Simulation summary

iron cobalt boride (Fe3CoB2) [Fmm2, No. 42], substitutional manganese on the iron site (next to 4 B, 3 Co and 8 Fe), 8.33% Mn-doped, +1.6% (010) epitaxial strain ({110} in tetragonal indexing) / DFT-LDA / density of states within about 0.4 eV of the Fermi level 0.919 states/eV per atom / spin polarisation near the Fermi level -3.97 % / net spin moment of the cell 20.97 μB / largest spin moment on one atom 1.636 μB
hafnium dioxide(010) slab [Pca2_1, No. 29], d_slab = 10.0 Å / revPBE (remark: doubtful: it includes the strain energy of another functional's geometry) / surface energy 1.87 J/m²
indium gallium nitride (InGaN2) [Pmn2_1, No. 31], (100) surface, d_slab = 10.2 Å / HSE06@PBE / theoretical band gap 1.64 eV [measured: In0.5Ga0.5N (alloy, wurtzite, P63mc): band gap 1.75 eV (film, 295 K, optical absorption)]
mercuric telluride, (110)-oriented slab, ≈7 Å thick, Te → Se substitution at the outermost Te sites / PBEsol+D3(BJ) / electron affinity 4.91 eV
iron monoantimonide [P6_3/mmc, No. 194] / GGA-PBEsol / volume 16.7 Å³ per atom
Zr2Sn2S3Se5 [P1], neutral S-on-Se antisite (site 1 of 5), 24-atom cell, from the pure elements / optB86b-vdW (remark: doubtful: it includes the strain energy of another functional's geometry) / defect formation energy -0.34 eV
cobalt nickel silicide (Co3NiSi8) [Pmmm, No. 47], neutral cobalt vacancy (site 1 of 2), 24-atom host supercell / RPBE / density of states within about 0.4 eV of the Fermi level 0.251 states/eV per atom
CdHg3S3Se3Zn2 [P31m, No. 157], neutral sulfur vacancy (next to 1 Cd and 3 Hg), 36-atom supercell, elemental reference states / r²SCAN+SOC (remark: doubtful: it includes the strain energy of another functional's geometry) / defect formation energy 1.88 eV
NbS7SeW3 [P3m1, No. 156], substitutional antimony on the sulfur site (site 1 of 7), 1 in every 21 substituted / GFN1-xTB (tight binding) (remark: doubtful: the average over energy may be far from the value at the Fermi level itself, and can even change the other way) / density of states within about 0.4 eV of the Fermi level 0.351 states/eV per atom
lithium gallium aluminum oxide (Li2GaAlO4) [C222_1, No. 20], substitutional cadmium on the lithium site (site 1 of 2), 1 in every 8 substituted / DFT-LDA / theoretical widest gap near the Fermi level 3.117 eV / theoretical gap between filled and empty levels 0.000 eV
GaAlO3, Sn substituting for Ga in a sheet, 1 in 7 / HSE (remark: doubtful) / ionization potential 7.74 eV
chalcopyrite magnesium germanium diphosphide / GGA-PBE / theoretical band gap 1.42 eV [measured: MgGeP2 (sphalerite, F-43m): band gap 2.0 eV]
Si3C2Ge [I-4m2], (100) surface, 4.9 Å film / GGA-PBEsol / work function 5.01 eV
TiRhCoAl [P4mm], (110) surface, 6.4 Å film / r²SCAN / work function 4.75 eV
In2SSe [P6_3mc, No. 186], freestanding sheet, 1L / PET-OMat-S+D3(BJ) (machine-learned potential) / cleavage energy 0.31 J/m²
NbSSe [P-1, No. 2] / PBE+D3(BJ) (remark: doubtful) / density of states within about 0.4 eV of the Fermi level 0.681 states/eV per atom
hcp aluminium, neutral aluminum self-interstitial, 48-atom host supercell / GGA-PBEsol (remark: doubtful) / density of states within about 0.4 eV of the Fermi level 0.439 states/eV per atom
CdMgMoWO8 [P2] / PET-MAD-S 1.6 (machine-learned potential) / highest zone-centre vibration of the computed cell 871.7 cm⁻¹ / energy of mixing from CdMgW2O8 and CdMgMo2O8 in the P2 structure 2.608 meV/atom
lanthanum aluminum oxide (La3AlO6) [Cmc2_1, No. 36] / r²SCAN / lattice constant a 9.357 Å / lattice constant b 11.77 Å / lattice constant c 5.633 Å / density 5.779 g/cm³ / mean distance to the nearest neighbour 2.063 Å / mean distance from La to its 7 nearest neighbours 2.514 Å
Al2PSb [R3m] / PET-MAD-S 1.6 (machine-learned potential) / volume 24.8 Å³ per atom
O8SiSnZn4 [I-4, No. 82], neutral zinc vacancy, 28-atom host supercell / PBEsol+D3(BJ) / net spin moment of the cell 2 μB / largest spin moment on one atom 0.310 μB
gallium vanadium carbide (GaVC2) [P3m1, No. 156] / PET-OMAD-S (machine-learned potential) / elastic constant C44 35.40 GPa
GeNi2Si [P2_1/m, No. 11] / PET-OMat-S (machine-learned potential) (remark: without LO-TO splitting) / top optical phonon 374 cm⁻¹
La-Zn-Hg compound La2ZnHg [Fm-3m, No. 225] / SCAN / density of states within about 0.4 eV of the Fermi level 0.960 states/eV per atom